Simulation summary

| formula | symmetry | system | theory | result |
|---|---|---|---|---|
| BaP$_8$ | P$\bar{1}$ | - | r2SCAN+rVV10 | V/N 22 Å³ per atom |
| Rb4Ca3F10 | I4/mmm | - | a hybrid's calculation of manganese's light (HSE06 ΔSCF on r2SCAN+U's structure, scaled to measurement) | luminescence energy of divalent manganese 2.238 eV |
| Hg$_2$GeTe$_4$ | I$\bar{4}$ | - | r2SCAN+rVV10 | hydrogenic donor binding energy 2.4 meV; a$_B$* of a hydrogen-like donor 156.2 Å; static relative permittivity ε$_r$ screening a point charge 18.9 |
| Ta$_2$W$_2$O$_{11}$ | R$\bar{3}$m | $\mathrm{Va_{W}}^{0}$ center, W-rich conditions | r2SCAN+rVV10 | E$_{form}$ 12.6 eV |
| G-phase MnAl$_{12}$ | - | (110) slab | r2SCAN | surface energy per unit area 1.3 J m-2 |
| Sc$_2$OsSn | Fm$\bar{3}$m | - | r2SCAN+rVV10 | V/N 19 Å³ per atom |
| YWB$_4$ | Immm | (112) slab | r2SCAN | surface energy per unit area 1.5 J m-2 |
| Zr$_2$FeSi$_2$ | C2/m | - | r2SCAN | bulk modulus B 146 GPa |
| GdPdIn | P$\bar{6}$2m | - | r2SCAN | mass per unit volume 9.44 g/cc; energy above the lowest-energy combination of other phases -44 meV atom⁻¹; crystal binding energy relative to isolated atoms 4.37 eV per atom; electronic density of states at the Fermi level N(E$_F$) 0.54 per eV per atom |
| Sr2CoSi2O7 | P-421m | - | r2SCANh | formation energy -3.0 eV per atom |
| CaCu$_2$O$_2$ | I4$_1$/amd | (100) slab | r2SCAN+U+rVV10 | surface energy per unit area 0.9 J m-2 |
| Ti$_3$C$_2$Bi | P6$_3$/mmc | - | r2SCAN | mass per unit volume 7.48 g/cc; crystal binding energy relative to isolated atoms 6.00 eV per atom; electronic density of states at the Fermi level N(E$_F$) 0.494 per eV per atom |